rock-salt RbH [Fm-3m], (001) surface, 11.9 Å film
functional: HSE06@PBE
computed smallest valence-to-conduction band gap at the same k-point: 4.039 eV
experiment: bulk RbH (Fm-3m): optical gap 4.91 eV (at an unstated temperature, by optical transmission)

Pt2GeSi [P21/m]
functional: AM05
DOS within ~0.2 eV of E_F: 0.266 states/eV per atom

TaCu(11-20) [R-3m, no. 166], 6.9-Å-thick slab
functional: WC
remark: doubtful
DOS within ~0.2 eV of E_F: 0.809 states/eV per atom

Al2CTe [R3m, no. 160]
functional: SevenNet-l3i5 (machine-learned potential)
formation energy from the elements: -0.06 eV atom⁻¹

AlBP2 [P-4m2, no. 115]
functional: r²SCAN
remark: doubtful: the cell and its end members may not have kept one structure
mixing enthalpy with respect to F-43m AlP and F-43m BP: 278.1 meV/atom

TiSnSi8C10 [Pm, no. 6]
functional: GFN1-xTB (tight binding)
volume per atom: 11.4 Å^3/atom

Mg2Pt3O8(0001) [R-3m, no. 166], 14.5-Å-thick slab
functional: GGA-PBEsol
E_vac − E_VBM: 6.70 eV

t-HfO2, Zr on the Hf site, substitution level 1/8
functional: HSE06@PBE
computed largest energy gap near the Fermi level: 6.455 eV
computed occupied-unoccupied gap: 6.455 eV
experiment: undoped HfO2 (phase not stated): band gap 6.0 eV

CdCl2 [R-3m, no. 166], isolated sheet, layer number N = 1
functional: r²SCAN+rVV10
E_vac − E_VBM: 8.35 eV

rock-salt KCl(110), 6.6-Å-thick slab
functional: HSE06@PBE
CBM depth below vacuum: 1.29 eV
experiment: KCl (Fm-3m): electron affinity 0.413 eV

CdInGaO4 [Imma, no. 74], N on the O site (next to 1 Cd, 1 Ga and 2 In), substitution level 1/16
functional: SevenNet-l3i5 (machine-learned potential)
ΔE_sub: 4.48 eV

CdZnSSe [P3m1], neutral Se vacancy (next to 4 Zn), 36-atom cell, from the pure elements
functional: SevenNet-0 (machine-learned potential)
energy of formation: 3.38 eV

BiSbSe3 [C2/m], sheet, 1 layer
functional: PBE+D3(BJ)
nearest-neighbor distance averaged over all atoms: 2.686 Å
distance between the outermost atomic planes: 6.925 Å
a: 3.969 Å
lattice parameter b: 14.43 Å

IrAsI [P3m1]
functional: PBE+D3(BJ)
volume per atom: 22.3 Å^3/atom

tetragonal CsAuI3 [I4/mmm, no. 139]
functional: r²SCAN
computed largest energy gap near the Fermi level: 1.103 eV
computed occupied-unoccupied gap: 0.872 eV
experiment: band gap 1.31 eV (mixed-valence double perovskite, direct)

LaSO [Cmce], (110) surface, 5.4 Å film
functional: PBE+D3(BJ)
CBM depth below vacuum: 1.96 eV

ordered SnS1.25Se0.75 [Cm, no. 8], isolated sheet, layer number N = 1
functional: PBE+D3(BJ)
nearest-neighbor distance averaged over all atoms: 2.616 Å
distance between the outermost atomic planes: 3.325 Å
a: 3.728 Å
lattice parameter b: 12.88 Å

GeSi9C2 [P1], neutral C vacancy (site 1 of 2), 24-atom cell, from the pure elements
functional: optB88-vdW
remark: doubtful: it includes the strain energy of another functional's geometry
energy of formation: 0.26 eV

ReSTe [F-43m], (001) surface, 5.0 Å film
functional: GGA-PBEsol
nearest-neighbor distance averaged over all atoms: 2.445 Å
film thickness (nucleus to nucleus): 3.313 Å
shortest interatomic distance d_min: 2.297 Å

Cd2SbPS6 [Cm, no. 8], isolated sheet, layer number N = 1
functional: PBE+D3
computed energy band gap: 1.36 eV

Ti3MoSi8 [C2, no. 5]
functional: GGA-PBE
DOS within ~0.4 eV of E_F: 0.424 states/eV per atom

chernovite-(Y) (YAsO4), neutral interstitial As, supercell size: 36 atoms
functional: GGA-PBEsol
maximum host-atom displacement: 1.317 Å

MgZnO2 [P3m1], Mn substituting for Zn (site 3 of 3), 16.7% Mn
functional: GGA-PBEsol
a: 3.273 Å
c-axis length: 15.45 Å
mean distance between the dopant and its 4 nearest neighbours: 2.019 Å
lattice volume change on a per-atom basis: 0.930 %

ordered Si1.5Ge1.5N4 [Pm, no. 6]
functional: GGA-PBE
volume per atom: 11.6 Å^3/atom

B2 TiZn [Pm-3m, no. 221]
functional: SevenNet-l3i5 (machine-learned potential)
volume per atom: 15.6 Å^3/atom

Pt2Mo-type VNi2(010), 3.6-Å-thick slab
functional: PET-OMat-S (machine-learned potential)
specific surface energy: 2.81 J m-2

PdNi [C2/m, no. 12]
functional: DFT-LDA
total magnetic moment per atom: 0.51 μB per atom

Ge2Si3 [C2/m], (001) surface, 10.6 Å film, hydrogen-capped
functional: HSE06@PBE
E_vac − E_VBM: 5.25 eV

TiSiN2O [Cc, no. 9]
functional: SevenNet-l3i5 (machine-learned potential)
Hill shear modulus: 42.52 GPa
Hill-averaged Young's modulus: 113.7 GPa
Poisson's ratio ν_H in the Hill approximation: 0.337
longitudinal wave speed c_L in a polycrystal: 7.911 km s⁻¹
transverse acoustic velocity v_T in polycrystalline form: 3.923 km s⁻¹
Debye temperature (elastic): 538.5 K

TiWO5(100) [Pmn2_1, no. 31], 9.5-Å-thick slab
functional: DFT-LDA
CBM depth below vacuum: 5.87 eV

2H-SiC(10-10) [P6_3mc, no. 186], hydrogen-terminated film, 8.0 Å thick
functional: PBE+rVV10L
computed energy band gap: 2.94 eV
experiment: bulk SiC (2H, P63mc): band gap 3.33 eV

Zn4Se3Te [Amm2]
functional: Stillinger-Weber (force field)
compression modulus: 75 GPa